TPSS predicts that CdMgS$_2$(010) surface in Pna2$_1$ (8.1 Å thick film) has a conduction band minimum below the vacuum level of 3.56 eV.

vdW-DF-cx predicts that Cu$_2$PtAgIr$_8$ in Imm2 has a volume per atom of 14.2 Å^3/atom.

LDA gives In$_4$IrCa(001) surface in Pmma (7.4 Å thick film) (remark: doubtful: it includes the strain energy of another functional's geometry) a surface energy γ of 1.15 J/m^2.

MS-PBEl gives a neutral Si interstitial in Pt7ZnSi2 in I4/mmm (30-atom cell) an electronic density of states near the Fermi level (within about 0.4 eV) of 0.384 states/eV per atom.

r²SCAN predicts that Mg substituting for Sn in Cu2ZnSnSe4 in I-42m (1 in 5) has an a-axis lattice constant of 5.670 Å, a cell length c of 11.42 Å, a mean dopant–neighbour distance over the 4 closest atoms of 2.554 Å and a relative change in mean atomic volume of -0.668 %.

HSE predicts that an As dopant on a P site (AsP) (4-fold site) in Cu$_4$Sr$_2$GeP$_3$ in P-4m2 (substituted fraction x = 1/12) has a substitution energy of -0.19 eV.

GGA-PBEsol gives Pb substituting for Sn (next to 3 Ge and 1 Si) in SnGe4Si in Pm (1 in 4) an electronic density of states near the Fermi level (within about 0.4 eV) of 0.090 states/eV per atom.

r²SCAN gives the (110) surface of Ti3GaO in Cmcm (11.8 Å film) an electronic density of states near the Fermi level (within about 0.2 eV) of 0.800 states/eV per atom.

r²SCAN gives Ga2Al2PAs3 in Pmm2 an a-axis lattice constant of 3.975 Å, a lattice parameter b of 7.952 Å and a cell length c of 5.616 Å.

GGA-PBEsol predicts that Cu$_2$GeS$_2$Se in Imm2 has an incompressibility of 81 GPa.

GGA-PBEsol predicts that a (110) film of LaPtAs (about 7 Å thick (on the ordered crystal's own axes)) has an a-axis lattice constant of 5.933 Å, a lattice parameter b of 15.06 Å, an average nearest-neighbour interatomic distance of 2.651 Å and a distance between the outermost atomic planes of 6.192 Å.

MACE-MPA-0 (machine-learned potential) gives Mn2Co4AlSn in C2/m a volume per atom of 12.6 Å^3/atom.

HSE gives La$_6$P$_5$S(010) surface in C2/m (18.9 Å thick film) an electronic density of states near the Fermi level (within about 0.2 eV) of 0.217 states/eV per atom.

LAK predicts that beta-TiAl$_2$O$_5$ (remark: doubtful: it includes the strain energy of another functional's geometry) has a heat of formation of -3.34 eV/atom. As measured, it has a formation enthalpy of -2625.5 kJ/mol, or -3.4014 eV/atom (298 K).

PBEsol+DMFT gives VTi$_3$CN$_3$ in R3m a largest lasting magnetic moment of any d shell in the paramagnetic regime of 0.315 Bohr magnetons and a highest instantaneous on-site magnetic moment of the d electrons of 1.825 Bohr magnetons.

SCAN+rVV10 predicts that a Mg dopant on an Al site (MgAl) in FeSi-type AlPt (25% Mg doping) has an electronic density of states near the Fermi level (within about 0.4 eV) of 0.356 states/eV per atom.

PET-OMAD-S (machine-learned potential) predicts that Sn substituting for Ga in Zr4ZnGa in I422 (1 in 4) has a substitution energy of -0.03 eV.

r²SCAN predicts that a neutral Pd-on-Pt antisite in Pt2Pd7 in P-62m (27-atom cell, Pd-rich) has a formation energy E$_f$ of 0.27 eV.

LDA predicts that InTi$_4$(010) surface in Immm (7.8 Å thick film) has a calculated electronic band gap of 0.00 eV.

r²SCAN gives Mo substituting for Ge in GeBi4Te7 in P-3m1 (1 in 4) (remark: doubtful: the moment doesn't fit the electron count, so bands are partly filled on this k-mesh) a total magnetic moment per cell of 3.772 Bohr magnetons and a maximum spin magnetic moment on a single atom of 2.669 Bohr magnetons.

GGA-PBEsol predicts that PtSc$_6$SeS in P-6 has a heat of formation of -1.05 eV/atom.

HSE gives PoGa$_2$Se$_4$(100) surface in I4/m (11.3 Å thick film) a VBM depth below vacuum of 6.19 eV.

PET-MAD-S 1.6 (machine-learned potential) gives BeRb$_4$P$_2$(11-20) surface in R-3m (14.4 Å thick film) a surface energy γ of 0.33 J/m^2.

r²SCAN predicts that a Be dopant on a Si site (BeSi) in Ti$_3$C$_2$Si MAX phase (substituted fraction x = 1/8) has an electronic density of states near the Fermi level (within about 0.4 eV) of 0.288 states/eV per atom.

r²SCAN predicts that InYO$_3$ in Pnma has a calculated largest gap near E$_F$ of 3.430 eV and a calculated highest occupied to lowest unoccupied eigenvalue gap of 3.430 eV. Experimentally, InYO3 (P63cm) has a band gap of 3.8 eV (powder, diffuse reflectance edge).

r²SCAN predicts that AgNiSe$_3$(010) surface in C2/m (5.8 Å thick film) has an average nearest-neighbour interatomic distance of 2.414 Å, a z$_{max}$ − z$_{min}$ of the slab's atomic positions of 4.762 Å and a shortest interatomic distance of 2.322 Å.

r²SCAN predicts that a Sn dopant on a Ta site (SnTa) in TaMg$_2$N$_3$ in C2/m (substituted fraction x = 1/6) has an a-axis lattice constant of 5.361 Å, a lattice parameter b of 9.274 Å, a cell length c of 5.374 Å, a mean dopant–neighbour distance over the 6 closest atoms of 2.183 Å and a relative change in mean atomic volume of 0.922 %.

GGA-PBEsol gives a Cd dopant on an In site (CdIn) (site 1 of 3) in Ga$_3$In$_3$P$_2$Sb$_4$ in Cm (substituted fraction x = 1/9) a substitution energy of 0.31 eV.

rVV10 predicts that Cd substituting for Mg (next to 4 Ir, 4 Mg and 3 Si) in Mg3Ir2ZnSi2 in P3m1 (1 in 12) (remark: doubtful: it includes the strain energy of another functional's geometry) has a substitution energy of 0.68 eV.

r²SCAN gives Cu$_5$Pt$_4$Co(100) surface in P-1 (8.5 Å thick film) a net spin moment of 0.30 μ_B/atom.

PBEsol+DMFT gives a neutral native Sn interstitial (Sn$_\text{i}$) in Sn$_2$Ti$_6$O in P-3m1 (27-atom simulation cell) a largest lasting magnetic moment of any d shell in the paramagnetic regime of 0.229 Bohr magnetons and a highest instantaneous on-site magnetic moment of the d electrons of 1.697 Bohr magnetons.

rev-vdW-DF2 gives a neutral Ba vacancy in BaPdP in P-6m2 (24-atom cell) (remark: doubtful) an electronic density of states near the Fermi level (within about 0.4 eV) of 0.705 states/eV per atom.